According to PET-OMat-S (machine-learned potential), tetragonal MnPd4Al5 [No. 123] has a volume of 14.3 Å³/atom. According to PET-OMat-S (machine-learned potential), rhombohedral Sc4Pd2NiZn [No. 166] has a volume of 17.8 Å³/atom. In experiments on Rb2ZrCl6 (Fm-3m), the volume is 29.29 Å³/atom (diffraction). According to MACE-MPA-0+D3(BJ) (machine-learned potential), tetragonal Rb2ZrCl6 (rubidium hexachlorozirconate) [No. 87] has a volume of 29.8 Å³/atom. According to r2SCAN, PtAuMgAg [P2/m] has a volume of 16.7 Å³/atom. Experiment gives Al (Fm-3m) a volume of 16.41 Å³/atom (diffraction). At the PBEsol level, rhombohedral Al (aluminium) [No. 166] shows a volume of 16.3 Å³/atom. At the SevenNet-0 (machine-learned potential) level, rhombohedral RbAu3Si [No. 160] shows a volume of 24.5 Å³/atom. At the r2SCAN level, tetragonal SrRuSb2 [No. 129] shows a volume of 26.7 Å³/atom. At the MACE-MPA-0 (machine-learned potential) level, monoclinic Cs2Rh2SeS3 [No. 8] shows a volume of 23.8 Å³/atom. According to PBEsol, trigonal InSnBi [No. 156] has a volume of 29.5 Å³/atom. According to r2SCAN, monoclinic Cu2ZnGa2Se3S2 [No. 8] has a volume of 20.7 Å³/atom. According to r2SCAN, Ti8Al5Ga [Immm] has a volume of 16.0 Å³/atom. At the r2SCAN level, monoclinic Fe2Co2Ni3Au5 [No. 8] shows a volume of 14.0 Å³/atom.